{"formula": "rhombohedral Zn2AsBr", "sg": "R3m", "case": "2D sheet, 1-layer-thick film", "xc": "PBE+D3(BJ)", "cleavage energy Ecl [J/m²]": 0.30}
{"formula": "Ag", "sg": "R-3m", "lab value": "Ag (Fm-3m): volume = 17.06 Å³/atom (diffraction)", "xc": "PET-MAD-S 1.6 (machine-learned potential)", "volume per atom [A^3/atom]": 17.5}
{"formula": "wurtzite GaP", "sg": "P63mc", "case": "(11-20) surface, 3.8 Å film", "lab value": "GaP (zinc-blende, F-43m): surface energy = 1.9 J/m² ((110) face)", "xc": "LDA", "surface energy per unit area [J/m²]": 0.76}
{"formula": "tetragonal RhCoAl2", "sg": "P4/mmm", "xc": "PBE", "a-axis length [Å]": 2.940, "length of lattice vector c [Å]": 5.829}
{"formula": "(111)-oriented fcc Co surface", "case": "t_film = 14.0 Å", "xc": "PBEsol", "density of electronic states g(E) within roughly 0.2 eV on either side of the Fermi level [states/eV per atom]": 1.075, "near-EF spin polarization [%]": -70.46, "largest local magnetic moment (spin contribution) [μ_B]": 1.759}
{"formula": "(101)-oriented tetragonal FeMn surface", "sg": "P4/mmm", "case": "t_film = 7.9 Å", "xc": "MEAM (force field)", "surface energy per unit area [J/m²]": 1.65}
{"formula": "Ga2TeSe", "case": "sheet", "xc": "LDA", "remark": "doubtful", "electron affinity [eV]": 4.58}
{"formula": "cubic Si4GeC3", "sg": "P-43m", "case": "phosphorus atom occupying a germanium lattice site (PGe), sublattice concentration 1/4", "xc": "BLYP", "density of electronic states g(E) within roughly 0.4 eV on either side of the Fermi level [states/eV per atom]": 0.045}
{"formula": "tetragonal Sr4Hf2ZrTiO12", "sg": "P4/m", "xc": "r2SCAN", "calculated bandgap [eV]": 3.37}
{"formula": "rhombohedral Lu3GaO6", "sg": "R-3", "xc": "r²SCAN+rVV10", "calculated largest energy gap near the Fermi level [eV]": 4.362, "calculated energy of the lowest unoccupied state relative to the highest occupied state [eV]": 4.362}
{"formula": "tetragonal Mg6AuAg", "sg": "P4/mmm", "case": "neutral vacant silver site (VAg), calculated in a cell of 32 atoms", "xc": "PBEsol", "average outward breathing displacement of the defect's nearest neighbours [Å]": 0.051, "maximum host-atom displacement [Å]": 0.097}
{"formula": "monoclinic YScTaNbO8", "sg": "C2", "xc": "WC", "remark": "doubtful: it includes the strain energy of another functional's geometry", "E_mix (ref. Y2TaNbO8 and Sc2TaNbO8, both C2) [meV atom⁻¹]": 11.34}